Crystal	Space group	System	Theory	Average volume per atom [Å3/atom]	lab value
tetragonal MoO2Se	P4/mmm	-	PBE	18	-
TiMn2	P63/mmc	-	PBE	13	volume 13.38 Å³/atom (diffraction)
GePbCSn	P3m1	-	PET-OMAD-S (machine-learned potential)	22	-
trigonal ruthenium palladium nickel silicide RuPdNiSi6	P3m1	-	PET-OMat-S (machine-learned potential)	15	-
Pb3SiGe4	P3m1	-	PBEsol	29	-
rutile HfO2	P42/mnm	-	LDA	12	HfO2 (P21/c): volume 11.53 Å³/atom (diffraction)
trigonal GeSi2	P-3m1	-1.2% (0001) biaxial strain	r2SCAN	21	-
GaAl4Sb5	Imm2	-0.75% biaxial strain in the (010) plane	PET-OMAD-S (machine-learned potential)	29	-
ZnZrH6	R-3m	-	PBEsol	7	-
trigonal ordered PtS0.5Se1.5	P3m1	-	PBE+D3(BJ)	19	-
monoclinic scandium bismuth oxide ScBiO3	Cc	-	PBEsol	14	ScBiO3 (C2): volume 13.73 Å³/atom (diffraction)
rock-salt NbC	Fm-3m	-	PBE	11	volume 11.16 Å³/atom (diffraction)